Calculated properties

Calculations on W3MoS4Te4 [P3m1, trigonal] (-1% (0001) biaxial strain) with r²SCAN+D3(BJ) yield a cell length a of 3.305 Å, a cell parameter along the c axis of 26.74 Å, a D_calc of 8.441 g/cm3, an average nearest-neighbour interatomic distance of 2.537 Å, a shortest center-to-vertex distance in the S coordination polyhedron of 2.415 Å and a longest center-to-vertex distance in the S coordination polyhedron of 2.438 Å.
With r2SCAN, we obtain for CaNi4O8 [R-3m, rhombohedral] (+0.5% (0001) biaxial strain) a cell length a of 5.686 Å, a cell parameter along the c axis of 16.64 Å, a D_calc of 4.309 g/cm3, an average nearest-neighbour interatomic distance of 1.923 Å, a shortest center-to-vertex distance in the Ca coordination polyhedron of 2.365 Å and a longest center-to-vertex distance in the Ca coordination polyhedron of 2.365 Å.
Calculations on Co2HfSi2 [I4/mmm, tetragonal] (at 2 GPa) with PBEsol yield a cell length a of 3.677 Å, a cell parameter along the c axis of 9.494 Å, a D_calc of 9.121 g/cm3, an average nearest-neighbour interatomic distance of 2.335 Å, a shortest center-to-vertex distance in the Co coordination polyhedron of 2.208 Å and a longest center-to-vertex distance in the Co coordination polyhedron of 2.208 Å.
With r2SCAN, we obtain for Rb2HgF6 [Fm-3m, cubic] a cell length a of 8.632 Å, a D_calc of 5.015 g/cm3 and an average nearest-neighbour interatomic distance of 2.292 Å.
Calculations on Sr2ZnTeO6 [C2/m, monoclinic] with r2SCAN yield a cell length a of 9.710 Å, a b of 5.612 Å, a cell parameter along the c axis of 5.671 Å, a D_calc of 6.131 g/cm3, an average nearest-neighbour interatomic distance of 2.062 Å and a lattice parameter β (conventional cell) of 125.5 degrees. Experimentally, it has b = 5.62 Å (room-temperature powder XRD, on the paper's own axes).
With r2SCAN, we obtain for SnGe2C [R3m, rhombohedral] (at 6 GPa) a cell length a of 3.707 Å, a cell parameter along the c axis of 18.43 Å, a D_calc of 6.267 g/cm3, an average nearest-neighbour interatomic distance of 2.130 Å, a shortest center-to-vertex distance in the Sn coordination polyhedron of 2.242 Å and a longest center-to-vertex distance in the Sn coordination polyhedron of 2.242 Å.
With r2SCAN, we obtain for PbSnSe2 [P4/mmm, tetragonal] (-1.6% (001) biaxial strain) a cell length a of 4.248 Å, a cell parameter along the c axis of 6.120 Å, a D_calc of 7.275 g/cm3, an average nearest-neighbour interatomic distance of 3.004 Å, a shortest center-to-vertex distance in the Pb coordination polyhedron of 3.004 Å and a longest center-to-vertex distance in the Pb coordination polyhedron of 3.060 Å.
With r²SCAN+D3(BJ), we obtain for VF2Cl2 [P2/c, monoclinic] (at 1.5 GPa) a cell length a of 4.994 Å, a cell parameter along the c axis of 4.799 Å, a D_calc of 3.001 g/cm3, an average nearest-neighbour interatomic distance of 1.941 Å and a change in cell volume of -8.451 %.
Calculations on ThCr2Si2-type SrCo2Si2 (+0.5% (001) biaxial strain) with r2SCAN yield a cell length a of 3.923 Å, a cell parameter along the c axis of 10.78 Å, a D_calc of 5.237 g/cm3, an average nearest-neighbour interatomic distance of 2.438 Å, a shortest center-to-vertex distance in the Sr coordination polyhedron of 3.202 Å and a longest center-to-vertex distance in the Sr coordination polyhedron of 3.334 Å. Experimentally, unstrained SrCo2Si2 (I4/mmm) has a = 3.974 Å (powder X-ray diffraction).
Calculations on CsBiN [C2/m] (-1% biaxial strain in the (010) plane) with r2SCAN yield a cell length a of 9.373 Å, a b of 5.531 Å, a cell parameter along the c axis of 9.062 Å, a D_calc of 5.260 g/cm3, an average nearest-neighbour interatomic distance of 2.503 Å and a shortest center-to-vertex distance in the Cs coordination polyhedron of 3.255 Å.
With r2SCAN, we obtain for Y6WO12 [R-3, rhombohedral] (-1.5% (11-20) biaxial strain) a cell length a of 9.687 Å, a cell parameter along the c axis of 9.185 Å, a D_calc of 5.984 g/cm3, an average nearest-neighbour interatomic distance of 2.087 Å, a shortest center-to-vertex distance in the O coordination polyhedron of 1.921 Å and a longest center-to-vertex distance in the O coordination polyhedron of 2.274 Å. In experiments on unstrained Y6WO12 (Fm-3m), the density is 6000 kg/m³, or 6 g/cm³. In experiments on unstrained Y6WO12 (R-3), a = 9.751, c = 9.332 Å (diffraction).
Calculations on Bi2ScAlO6 [R3, rhombohedral] with r2SCAN yield a cell length a of 5.562 Å, a cell parameter along the c axis of 13.91 Å, a D_calc of 7.830 g/cm3, an average nearest-neighbour interatomic distance of 2.008 Å, a shortest center-to-vertex distance in the Al coordination polyhedron of 1.892 Å and a longest center-to-vertex distance in the Al coordination polyhedron of 1.975 Å.
Calculations on RbK2LaCl6 [R3] (+3% uniaxial strain along [0001]) with r2SCAN yield a cell length a of 7.766 Å, a D_calc of 2.345 g/cm3, an average nearest-neighbour interatomic distance of 2.913 Å, a shortest center-to-vertex distance in the Cl coordination polyhedron of 2.807 Å, a longest center-to-vertex distance in the Cl coordination polyhedron of 3.235 Å and a mean transverse normal strain of -0.887 %.
Calculations on In4BP4As [I-4m2] (at 1 GPa) with r2SCAN yield a cell length a of 3.946 Å, a cell parameter along the c axis of 29.25 Å, a D_calc of 4.877 g/cm3, an average nearest-neighbour interatomic distance of 2.425 Å and an average distance from the B site to its 4 nearest neighbors of 2.210 Å.
Calculations on ZrTi3Sb2P2 [P3m1, trigonal] with r2SCAN yield a cell length a of 3.695 Å, a cell parameter along the c axis of 12.74 Å, a D_calc of 5.955 g/cm3 and an average nearest-neighbour interatomic distance of 2.568 Å.
Calculations on HfSnPtSe6 [R3] with r²SCAN+D3(BJ) yield a cell length a of 6.474 Å, a cell parameter along the c axis of 18.48 Å, a D_calc of 7.176 g/cm3, an average nearest-neighbour interatomic distance of 2.567 Å, a shortest center-to-vertex distance in the Hf coordination polyhedron of 2.682 Å and a longest center-to-vertex distance in the Hf coordination polyhedron of 2.692 Å.
With r2SCAN, we obtain for SiGe [Imm2, orthorhombic] (at 0.5 GPa) a cell length a of 3.911 Å, a b of 6.762 Å, a cell parameter along the c axis of 6.770 Å, a D_calc of 3.736 g/cm3, an average nearest-neighbour interatomic distance of 2.374 Å and a shortest center-to-vertex distance in the Si coordination polyhedron of 2.365 Å.
Calculations on HfRuI6 [P-31m] (-1.5% biaxial strain in the (0001) plane) with HSE06+D3 yield a cell length a of 7.247 Å, a cell parameter along the c axis of 6.488 Å, a D_calc of 5.858 g/cm3, an average nearest-neighbour interatomic distance of 2.725 Å, a shortest center-to-vertex distance in the Ru coordination polyhedron of 2.712 Å and a longest center-to-vertex distance in the Ru coordination polyhedron of 2.712 Å.
Calculations on alpha-vanadium pentoxide [Pmmn, orthorhombic] with r2SCAN yield a cell length a of 3.541 Å, a D_calc of 3.386 g/cm3, an average nearest-neighbour interatomic distance of 1.687 Å and a longest center-to-vertex distance in the V coordination polyhedron of 2.029 Å. When V2O5 (Pmmn) is measured, a = 11.51, c = 4.37 Å (single crystal, on the paper's own axes) and the density is 3.357 g/cm³ (rhombic, 291 K).
Calculations on La4Al4SeS [C2/m, monoclinic] with r2SCAN yield a cell length a of 16.14 Å, a b of 4.372 Å, a cell parameter along the c axis of 7.568 Å, a D_calc of 4.875 g/cm3, an average nearest-neighbour interatomic distance of 2.843 Å and a lattice parameter β (conventional cell) of 98.97 degrees.
Calculations on GaBNP [Pmc2_1, orthorhombic] (uniaxial strain ε = -1.2% along [100]) with r2SCAN yield a cell length a of 3.193 Å, a b of 5.696 Å, a cell parameter along the c axis of 5.158 Å, a D_calc of 4.444 g/cm3, an average nearest-neighbour interatomic distance of 1.794 Å and a shortest center-to-vertex distance in the B coordination polyhedron of 1.602 Å.
With r2SCAN, we obtain for Rh3Zn2Sb [P-3m1, trigonal] a cell length a of 4.343 Å, a cell parameter along the c axis of 5.328 Å, a D_calc of 10.71 g/cm3 and an average nearest-neighbour interatomic distance of 2.590 Å.
With r2SCAN, we obtain for α-magnesium hydride [P4_2/mnm, tetragonal] a cell length a of 4.472 Å, a cell parameter along the c axis of 2.989 Å, a D_calc of 1.462 g/cm3, an average nearest-neighbour interatomic distance of 1.927 Å, a shortest center-to-vertex distance in the Mg coordination polyhedron of 1.927 Å and a longest center-to-vertex distance in the Mg coordination polyhedron of 1.939 Å. In experiments on it, a = 4.517, c = 3.021 Å (rutile, 298 K) and the density is 1.45 g/cm³ (tetragonal, 298 K).
Calculations on Mo3SSe4Te [Cm, monoclinic] (-1.2% (100) biaxial strain) with r²SCAN+D3(BJ) yield a cell length a of 13.33 Å, a b of 3.280 Å, a cell parameter along the c axis of 10.01 Å, a D_calc of 6.812 g/cm3, an average nearest-neighbour interatomic distance of 2.500 Å and a shortest center-to-vertex distance in the Se coordination polyhedron of 2.515 Å.